compound  symmetry  experiment  method  cell volume per atom [A^3/atom]
Zn₃GaAlSe₆  R3m, no. 160  -  r2SCAN+D4  22
Cd₂HgS₂Te  I4̄m2, no. 119  -  Stillinger-Weber (force field)  28
HfAgGe  P-6m2  -  rev-vdW-DF2  18
YGa₃N₄  R3m, no. 160  -  GGA-PBEsol  13
Y6In2GaP3  C2/m  -  HSE06  26
Hf₂Zr₃In  P4/mmm, no. 123  -  rVV10  23
SnHg₄Se₅  I4̄, no. 82  -  GGA-PBEsol  30
Ti₂Cr  Cmcm, no. 63  -  HISS  15
CaSnO3  R-3  volume 13.29 Å³/atom (diffraction)  CAM-B3LYP  13
NiPd₃In₈  Pm3̄m, no. 221  -  LDA  20
Y₂Hf₂RuIr₃  I4mm, no. 107  -  r²SCAN  19
LiBaGaBi₂  I4̄m2, no. 119  -  r²SCAN  30